Simulation summary

[DFT (PBEsol)] NaCdSi (P4/nmm): electrical resistivity at 300 K = 16.6 μΩ-cm
[HSE06@PBE] vacancy-ordered double perovskite Cs2SnBr6 (Fm-3m): calculated band gap = 2.46 eV
[DFT (PBEsol)] Ti2VCN2 (I4mm): compression modulus = 300 GPa
[DFT (PBEsol)] Sc2InN3 (I4/mmm), +0.75% biaxial strain in the (001) plane (remark: doubtful): reciprocal of the direction-averaged inverse hole effective mass = 0.373 m0
[r2SCAN meta-GGA] rocksalt TaC (Fm-3m), external pressure of 10 GPa: mean atomic volume = 10.8 Å³/atom [expt.: TaC (Fm-3m) at ambient pressure: volume = 11.04 Å³/atom (diffraction)]
[Tersoff (force field)] zinc-blende SiGe (F-43m), +1% biaxial strain in the (001) plane: strain energy Es = 2.000 meV/atom, half-trace of the in-plane stress tensor (compression negative) = 1.490 GPa
[SevenNet-0 (machine-learned potential)] TaSiC2 (P-4m2): min. optical phonon freq. at Γ (imag. as negative) = 174.8 cm^-1
[DFT (PBEsol)] NaCl-type YSe, biaxially strained by +2% in the (001) plane (remark: doubtful): electrical resistivity at 300 K = 41.1 μΩ-cm
[TPSS] VNbCN (Pmm2), at the lattice parameters of TaNbCN: density of states N(E) averaged over approximately EF ± 0.2 eV = 0.816 states/eV per atom, average Fermi velocity = 2.347 10⁵ m/s
[r2SCAN+rVV10] B2NAs (P-4m2), biaxially strained by +1% in the (001) plane (remark: doubtful: the gap is so narrow that the bands may be crossed or inverted): calculated direct band gap = 0.136 eV
[r2SCAN+SOC] PtCu2Al (Fm-3m): density of states N(E) averaged over approximately EF ± 0.2 eV = 0.307 states/eV per atom, average Fermi velocity = 10.33 10⁵ m/s
[DFT (PBEsol)] layered LiCoO2 (R-3m): E_f = -1.58 eV atom⁻¹ [expt.: formation enthalpy = -678.1 kJ/mol (powder, 298 K, high-temperature oxide melt drop solution calorimetry)]
[PW91] wurtzite MgTe (P63mc): calculated direct band gap = 2.401 eV [expt.: band gap = 3.49 eV (β, wurtzite, direct)]
[r2SCAN meta-GGA] RhPtAl2 (P4/mmm) (remark: without LO-TO splitting): ω_max(Γ) = 390 cm^-1
[r2SCAN meta-GGA] B3 BeSe, +1.5% uniaxial deformation along [111], cell otherwise fixed: strain energy Es = 1.965 meV/atom, uniaxial normal stress (compression negative) = 2.510 GPa
[SevenNet-0 (machine-learned potential)] L11 PtCu (R-3m), +4.5% uniaxial strain along [0001], other dimensions held (remark: without LO-TO splitting): ω_max(Γ) = 186 cm^-1
[SevenNet-0 (machine-learned potential)] TiCu (Pmma) (remark: doubtful: it relaxed to a cell whose proportions differ from the given one's by over 8%): E_f = -0.11 eV atom⁻¹ [expt.: TiCu (P4/nmm): formation enthalpy = -22.2 kJ/mol (powder, calorimetry)]
[DFT (PBE)] MgCN2 (R-3m), biaxially strained by +1.2% in the (0001) plane: mean atomic volume = 11.6 Å³/atom
[PBEsol on HSE06 bands with spin–orbit coupling] MgZnSe2 (P3m1): orientation-averaged electron mobility at room temperature = 456.7 cm²/(V s), in-plane (basal) electron mobility at room temperature = 478.8 cm²/(V s), 300 K electron mobility along the crystallographic c-axis = 412.5 cm²/(V s), directionally averaged hole mobility at room temperature = 34.40 cm²/(V s), basal-plane hole mobility at room temperature = 42.22 cm²/(V s), mobility of holes in the c direction at room temperature = 18.74 cm²/(V s)
[AM05] TaMo2 (P-3m1): mean atomic volume = 15.9 Å³/atom
[DFT (PBEsol)] hcp La (P63/mmc): elastic stiffness constant C33 = 51.40 GPa, elastic stiffness constant C44 = 8.90 GPa, Hill-averaged Poisson ratio = 0.292, speed of sound (longitudinal, polycrystalline) = 2.576 km/s, S-wave velocity of the polycrystalline material = 1.397 km/s, Debye temperature (elastic) = 142.6 K [expt.: La (dhcp, P63/mmc): Debye temperature = 142 K; La (α, P63/mmc): longitudinal speed of sound = 2770 m/s, or 2.77 km/s, transverse speed of sound = 1540 m/s; La (α, dhcp, P63/mmc): Poisson's ratio = 0.28]
[LAK] 2H-Si, [1-100], [11-20] shear strain component = +1.5% (remark: without LO-TO splitting): ω_max(Γ) = 526 cm^-1 [expt.: unstrained Si (4-layer polytype, P63/mmc): highest zone-centre phonon = 516 cm⁻¹ (powder, Raman at room temperature)]
[GFN1-xTB (tight binding)] zincblende SiC, +2.4% uniaxial deformation along [110], cell otherwise fixed: calculated direct band gap = 3.673 eV [expt.: unstrained SiC (3C, F-43m): smallest direct gap = 6.0 eV (298 K)]
[DFT (PBEsol)] wurtzite BP, external pressure of 4 GPa: reciprocal of the direction-averaged inverse hole effective mass = 0.365 m0, shear modulus (VRH average) = 168.5 GPa, modulus of elasticity (Hill average) = 387.7 GPa, elastic stiffness constant C11 = 436.0 GPa, elastic stiffness constant C12 = 75.06 GPa [expt.: BP (F-43m) at ambient pressure: shear modulus = 157 GPa (polycrystal, derived from nanoindentation modulus and X-ray bulk modulus), Young's modulus = 324 GPa]
[optB88-vdW] TaNbB2 (P4/mmm), on the lattice of TaNbC2: density of states N(E) averaged over approximately EF ± 0.2 eV = 0.189 states/eV per atom, average Fermi velocity = 5.800 10⁵ m/s
[TPSS] TiSe2 (I41/amd) (remark: doubtful: it includes the strain energy of another functional's geometry): E_f = -0.98 eV atom⁻¹
[SevenNet-0 (machine-learned potential)] antifluorite Li2Se, biaxially strained by +1% in the (001) plane: strain energy Es = 0.780 meV/atom, half-trace of the in-plane stress tensor (compression negative) = 0.666 GPa
[PET-OMAD-S (machine-learned potential)] B2 MgAg (Pm-3m): Hill-averaged Poisson ratio = 0.322
[PET-OMAD-S (machine-learned potential)] rocksalt LiCl (Fm-3m): shear modulus (VRH average) = 23.37 GPa, modulus of elasticity (Hill average) = 57.05 GPa, elastic stiffness constant C11 = 62.23 GPa, elastic stiffness constant C12 = 19.94 GPa, elastic stiffness constant C44 = 24.97 GPa, Hill-averaged Poisson ratio = 0.221 [expt.: shear modulus = 20.04 GPa (rock salt, 300 K, Hill average of single-crystal constants, ultrasonic pulse), Young's modulus = 47.97 GPa (NaCl structure, polycrystal, 298 K, Voigt-Reuss-Hill average of single-crystal constants, from single-crystal elastic constants), C11 = 49.4 GPa (300 K), C12 = 22.8 GPa (rock-salt, single crystal, 298 K), C44 = 24.95 GPa (single crystal, 295 K), Poisson's ratio = 0.244 (single crystal, 300 K)]
[DFT (PBE)] V2TaNbC4 (P4/mmm): mean atomic volume = 10.3 Å³/atom
[DFT-LDA] Mo3Ag (Pm-3m): mean atomic volume = 15.1 Å³/atom
[DFT (PBEsol)] alpha-cristobalite GeO2: calculated band gap = 3.38 eV [expt.: GeO2 (rutile, P42/mnm): optical gap = 5.35 eV (direct-allowed transition)]